With r2SCAN, we obtain for TaNbSb4 (space group Cm) a real relative permittivity (n² − k²) at 633 nm of 18 and an absorptive part ε2 of the complex permittivity for 633 nm light of 20.
With r2SCAN+rVV10, we obtain for Ag3TaSe3S (space group R3m, #160) an enthalpy of formation of -0.45 eV atom⁻¹.
With r2SCAN, we obtain for Y6Mg2ON (space group Fm-3m, #225) a density of states at the Fermi energy of 0.45 per eV per atom.
Calculations on PtTeS (space group P3m1, #156) with r2SCAN+rVV10 yield a dNN(Pt–S) of 2.50 Å and a dNN(Pt–Te) of 2.62 Å.
With r2SCAN+rVV10, we obtain for C14H12CdO8S (space group P2/c, #13) an E above hull of 198 meV per atom, an atomisation energy per atom of 5.03 eV atom⁻¹ and a theoretical density of 2.08 g/cm³.
With r2SCAN+U, we obtain for CrZrO4 (space group P1, #1) a density-of-states mass of conduction electrons of 7.6 mₑ, an effective density of states in the conduction band at 300 K of 5.3e+20 per cm³, an energy of the next same-spin conduction band above the lowest conduction band of 0.01 eV, a separation between the spin-up and spin-down conduction band minima of 1.58 eV, a mh* of 8.8 mₑ and a density-of-states mass md* for holes of 5.3 mₑ.
With r2SCAN, we obtain for SrMg4Si2 (space group P42/mnm, #136) an enthalpy of formation of -0.26 eV atom⁻¹.
Calculations on WCo5 (space group P-62m, #189) with r2SCAN yield a density of states at the Fermi level with spin-orbit coupling of 1.00 per eV per atom and a cohesive energy Ec including the spin-orbit interaction of 4.95 eV atom⁻¹.
Calculations on C11H14N2O (space group C2/c) with r2SCAN+rVV10 yield a density-of-states mass of conduction electrons of 3.0 mₑ, an effective density of states in the conduction band at 300 K of 1.3e+20 per cm³, a ΔE to next CB of 0.50 eV, a mh* of 14 mₑ, a density-of-states mass md* for holes of 15 mₑ and a valence-band effective DOS at 300 K of 1.5e+21 per cm³.
With r2SCAN+rVV10, we obtain for KPdNpTe3 (space group P21/m, #11) an EFG Vzz (K) of 0.49 ×10²¹ V/m², a ηQ(K) of 0.58, a K quadrupolar coupling magnitude of 0.712 MHz, a highest ν_NQR(K) of 0.376 MHz, an EFG Vzz (Pd) of 9.88 ×10²¹ V/m² and a ηQ(Pd) of 0.98.
With r2SCAN, we obtain for Ta2C (space group P-31m, #162) a reflectivity at 450 nm of 49 %, a reflectivity at 550 nm of 49 %, a reflectivity at 633 nm of 49 % and a reflectivity at 650 nm of 49 %.
With r2SCAN+rVV10, we obtain for RbCdIrCl6 (space group P312, #149) a dNN(Ir–Cl) of 2.35 Å, a dNN(Cd–Cl) of 2.63 Å and a dNN(Rb–Cl) of 3.23 Å.
With r2SCAN shifted to the HSE06 gap, we obtain for molybdomenite (PbSeO3) a refractive index extrapolated to infinite wavelength of 2.09, a high-frequency dielectric constant ε∞ of 4.38, a n at 589 nm of 2.15, a double refraction at long wavelengths of 0.124, a birefringence at 589 nm of 0.127 and a Vd of 26. In the lab, it shows a refractive index of 2.12 (mineral optics).
Calculations on MgTe (space group R-3m) with r2SCAN+rVV10 yield a mean atomic volume of 33.1 Å³ per atom. Experiment gives MgTe (P63mc) a volume of 33.00 Å³/atom (diffraction).
Calculations on CsRb2Ca2F7 (space group I4/mmm, #139) with r2SCAN+SOC yield an energy separation of the spin-split valence bands of 0.00 meV, a valence-band spin-splitting coefficient α of 0.00 eV Å, a spin-orbit-induced spin splitting in the conduction band of 0.00 meV and a k-linear conduction-band spin-splitting coefficient of 0.00 eV Å.
With r2SCAN+U, we obtain for Sr3LaMn2W2O12 (space group P1, #1) an electron effective mass along the b axis of 1.6 mₑ and an effective mass of electrons along the crystallographic a axis of 3.2 mₑ.